First-principles data

## sylvanite AgAuTe4
HSE06 with spin-orbit coupling results
theoretical band gap: 0.00 eV
observed: band gap 0 eV (metallic, no gap)

## CaFe2O4-type BaLa2O4
HSE06 hybrid DFT results
theoretical least direct gap: 4.66 eV
theoretical band gap with spin-orbit coupling: 4.53 eV
density: 6.36 g/cm³
energy above competing phases: 3 meV/atom

## Cu2PS4 (I-42m)
r2SCAN meta-GGA results
formation energy: -0.33 eV/atom

## Al3VZr2 (R-3m), (21-31)-oriented surface
DFT (PBEsol) results
surface energy: 2.05 J/m2

## Cu2ZnGeSeS3 (Cm), (010) surface
r2SCAN meta-GGA results
surface energy: 0.55 J/m2

## Ir7La (Fm-3m)
r2SCAN meta-GGA results
formation energy: -0.01 eV/atom

## tetragonal rutile O2Sn
HSE06 with spin-orbit coupling where it matters, over all directions results
mean electron effective mass: 0.24 m_e
observed: electron mass 0.3 m_e (density-of-states)

## rutile HfO2, non-spin-polarized
r2SCAN meta-GGA results
formation energy: -3.76 eV/atom
observed: HfO2 (P21/c): formation enthalpy -1145 kJ/mol (298 K, Barin thermochemical tables)

## AlGaS3 (Pnma)
HSE06 hybrid DFT results
volume: 21.0 Å³/atom

## AlCu7 (Fm-3m)
r2SCAN meta-GGA results
bulk modulus: 156 GPa

## Al4Co5Si (P4/mmm)
r2SCAN meta-GGA results
bulk modulus: 201 GPa

## Ga2Sc3Zn (P-3m1), (12-34)-oriented surface
r2SCAN meta-GGA results
work function: 3.59 eV

## LaTl2Bi2 (Cmcm)
r2SCAN+rVV10 results
formation energy: -0.53 eV/atom

## double perovskite O6SbSr2Y
HSE06 hybrid DFT results
theoretical band gap: 5.85 eV

## Gd(CN2)Cl (P21/m)
r2SCAN meta-GGA results
net magnetic moment: 0.00 μB/atom

## B2C6Ca (Cccm)
r2SCAN meta-GGA results
formation energy: -0.22 eV/atom

## Tc2Zr (P6_3/mmc), (21-30)-oriented surface
r2SCAN meta-GGA results
work function: 3.95 eV

## CuNb3O8 (P21/c)
r2SCAN meta-GGA results
density: 5.63 g/cm³
energy above competing phases: 18 meV/atom
cohesive energy: 6.40 eV/atom

## SrBi2O4 (C2/m), Ru on Sr's site
the study of a defect in HSE06 (in r2SCAN+rVV10's lattice) results
defect's donor level by HSE06, below the conduction-band bottom: 0.95 eV
defect's acceptor level by HSE06, above the valence-band top: 2.83 eV
defect's deepest level by HSE06, from the nearer band edge: 1.83 eV

## AgRhTe4 (P2/m)
r2SCAN+rVV10 results
theoretical band gap: 0.00 eV

## CdSb4Sn2Zn (I-4), start: HSE06
G0W0 from HSE06 results
least direct gap by G0W0 from HSE06: 0.35 eV
excess of the least direct gap over the band gap by G0W0 from HSE06: 0.00 eV

## InNb12Sn3 (Pmmm), (101)-oriented surface
DFT (PBEsol) results
surface energy: 2.08 J/m2

## GaSe5Y6 (C2/m), neutral V_{Ga}
r2SCANh results
change of the net moment by a vacancy: 0.00 μB

## Eu2Ge (Pnma)
r2SCAN meta-GGA results
formation energy: -0.70 eV/atom

## CdMgS4Zn2 (I-4), (102)-oriented surface, against: Si
band alignment (HSE06, as a correction to r2SCAN+rVV10) results
barrier for electrons from silicon by HSE06 at the most stable face: 0.75 eV
barrier for holes from silicon by HSE06 at the most stable face: 1.39 eV
limiting barrier from silicon by HSE06: 0.75 eV

## InNi4 (I4/m), (100)-oriented surface
r2SCAN meta-GGA results
work function: 4.35 eV

## B9MgN (R-3m), F_{i}
r2SCAN meta-GGA results
binding energy of one added F atom: 0.35 eV
volume that one added F atom takes up: 8.5 Å³
change of the cell's net moment with one F atom added: 0.00 μB

## Co2Ga8Mn (Cmmm)
r2SCAN meta-GGA results
elongation of the equilibrium shape: 1.128
flatness of the equilibrium shape: 1.01
share of the equilibrium shape on its main form of face: 23 %
mean surface energy of the equilibrium shape: 1.16 J/m²
formation energy of a 5 nm particle: 0.000 eV per atom
sphericity of the equilibrium shape: 0.95

## SnTa8 (R-3)
r2SCAN meta-GGA results
net magnetic moment: 0.00 μB/atom

## AuTb6Te5 (C2/m)
r2SCAN meta-GGA results
formation energy: -1.51 eV/atom

## FeNi15Sb4 (P4/mmm)
r2SCAN meta-GGA results
bulk modulus: 185 GPa

## tetragonal Ta (P4_2/mnm), dilute Ni solute
r2SCAN meta-GGA results
heat of solution of Ni on Ta's site: -0.31 eV
heat of solution of Ni on Ta's site at saturation: 0.43 eV
change of volume by one atom of Ni on Ta's site: -9.0 Å³